{"compound": "Pd6AlBi", "space_group": "P4/mmm", "method": "GGA-PBEsol", "V/N [Å³/atom]": 16}
{"compound": "CaSr2O3", "space_group": "P-3m1, no. 164", "system": "(0001) plane strained biaxially by -2.4%", "method": "GGA-PBE", "V/N [Å³/atom]": 16}
{"compound": "Zr3SnO8", "space_group": "Pm-3m", "method": "GGA-PBEsol", "V/N [Å³/atom]": 11}
{"compound": "GdCo8P5", "space_group": "Pmmn", "method": "PBE+U", "V/N [Å³/atom]": 12}
{"compound": "Pt2GeSi", "space_group": "Pmc21", "system": "-1.5% uniaxial strain along [010]", "method": "GGA-PBE", "V/N [Å³/atom]": 16}
{"compound": "Mg2GeSiO6", "space_group": "R3", "system": "-1% biaxial strain in the (0001) plane", "method": "SevenNet-0 (machine-learned potential)", "V/N [Å³/atom]": 9}
{"compound": "C15 PbAu2", "system": "(110) plane strained biaxially by +2.4%", "measured": "unstrained PbAu2 (Fd-3m): volume 20.75 Å³/atom (diffraction)", "method": "SevenNet-0 (machine-learned potential)", "V/N [Å³/atom]": 23}
{"compound": "Al3BN4", "space_group": "P-43m, no. 215", "system": "(001) plane strained biaxially by +2.4%", "method": "GGA-PBEsol", "V/N [Å³/atom]": 9}